[r²SCAN] hexagonal LiAuSn [P6₃/mmc]: formation enthalpy = -0.42 eV atom⁻¹
[r²SCAN] hexagonal Ni₃In: formation enthalpy = -0.06 eV atom⁻¹; vs experiment: formation enthalpy -47.1 kJ/mol (at 298 K)
[r²SCAN] Mg3MnRh4 [Pmmm]: formation enthalpy = -0.47 eV atom⁻¹
[r²SCAN+rVV10] monoclinic ordered Cs₀.₅K₀.₅TlBr₂ [P2/m]: formation enthalpy = -1.44 eV atom⁻¹
[r²SCAN+rVV10] Ba2MnScSe5 [Cmc21]: formation enthalpy = -1.82 eV atom⁻¹
[r²SCAN+rVV10] orthorhombic LiAg₂Br₂Cl [Cmc2₁]: formation enthalpy = -0.92 eV atom⁻¹
[r²SCAN] tetragonal Ta₄NbRu [P4/mmm]: formation enthalpy = -0.21 eV atom⁻¹
[r²SCAN] monoclinic Rb₃Cu₂InF₉ [C2/m]: formation enthalpy = -2.53 eV atom⁻¹
[r²SCAN] Li2Nb(PO4)2 [Pnnm]: formation enthalpy = -2.55 eV atom⁻¹
[r²SCAN] cubic LaYRh₄ [F4̄3m]: formation enthalpy = -0.72 eV atom⁻¹
[r²SCAN+rVV10] orthorhombic Sr₅AuAs₂O [Cmc2₁]: formation enthalpy = -1.53 eV atom⁻¹
[r²SCAN+rVV10] triclinic C₂H₆N₈O₅ [P1̄]: formation enthalpy = -0.02 eV atom⁻¹
[r²SCAN] orthorhombic LaMgB [Cmcm]: formation enthalpy = -0.29 eV atom⁻¹
[r²SCAN] Ba2Sr2In2N [I41/amd]: formation enthalpy = -0.59 eV atom⁻¹
[r²SCAN+rVV10] rhombohedral Na₃PbCl₆ [R3̄]: formation enthalpy = -1.69 eV atom⁻¹
[r²SCAN] monoclinic Ni₃RhZn [P2₁/m]: formation enthalpy = -0.08 eV atom⁻¹
[r²SCAN] orthorhombic Sc₂Mg₃Zr₂ [Cmmm]: formation enthalpy = 0.04 eV atom⁻¹
[r²SCAN+rVV10] triclinic C₁₆H₁₃BF₂O₃ [P1̄]: formation enthalpy = -0.43 eV atom⁻¹
[r²SCAN] hexagonal La₃PdCu₂In₃ [P6̄2m]: formation enthalpy = -0.58 eV atom⁻¹
[r²SCAN] hexagonal La₃NiAl₃Sn₂ [P6̄2m]: formation enthalpy = -0.64 eV atom⁻¹
[r²SCAN] hexagonal Y₃Pd₂PtIn₃ [P6̄2m]: formation enthalpy = -0.95 eV atom⁻¹
[r²SCAN+rVV10] cubic Ba₃GeO [Pm3̄m]: formation enthalpy = -1.53 eV atom⁻¹
[r²SCAN] monoclinic Sr₂PdGe₂ [C2/m]: formation enthalpy = -0.73 eV atom⁻¹
[r²SCAN+rVV10] tetragonal Cs₂NbI₅Br [I4mm]: formation enthalpy = -1.24 eV atom⁻¹